LuIr2 (Fd-3m): theory against experiment

Superconducting temperature
- calculated, PBEsol + SOC: 1.4 K
- calculated, r²SCAN, by McMillan's formula: 0.34 K
- calculated, r²SCAN, by Allen and Dynes formula: 0.35 K
- calculated, PBEsol + SOC, by Allen and Dynes formula: 1.5 K
- calculated, PBEsol + SOC, by McMillan's formula: 1.5 K
- calculated, r²SCAN: 0.3 K
- measured: 2.47 K